Zr2TiS2Se4 [P-3m1] | MS0 (remark: doubtful: it includes the strain energy of another functional's geometry) | formation energy -1.38 eV per atom
Ge1 Nb2 Si7 W2 [I4mm, no. 107] | PET-MAD-S 1.6 (machine-learned potential) | formation energy -0.34 eV per atom
LiPd2H [Fd-3m] | DFT-r2SCAN | formation energy -0.14 eV per atom
Ag1 Al3 Ru4 Ti2 [P4mm, no. 99] | PET-OMat-S (machine-learned potential) | formation energy -0.60 eV per atom
Co1 Lu2 Mg1 O6 [R-3, no. 148] | MS-B86bl (remark: doubtful: it includes the strain energy of another functional's geometry) | formation energy -2.44 eV per atom
Pd1 Pt6 Ti1 [P4/mmm, no. 123] | DFT-HSE06 | formation energy -0.57 eV per atom
TaNi6Cu [P-6m2] | SCAN+rVV10 | formation energy -0.10 eV per atom
PtCu3 [Pm-3m] | mBEEF | formation energy -0.17 eV per atom [expt.: formation enthalpy = -43.19 kJ/mol (powder, direct synthesis calorimetry)]
HfZr2Au [P4/mmm] | DFT-PBEsol | formation energy -0.33 eV per atom
BaCa3Te4 [P4/mmm] | DFT (LDA) | formation energy -1.68 eV per atom
Ba2 H8 Pd1 Pt1 [C2/m, no. 12] | LAK (remark: doubtful: it includes the strain energy of another functional's geometry) | formation energy -0.61 eV per atom
Ba2 O1 S1 [R-3m, no. 166] | DFT (LDA) (remark: doubtful: it includes the strain energy of another functional's geometry) | formation energy -2.41 eV per atom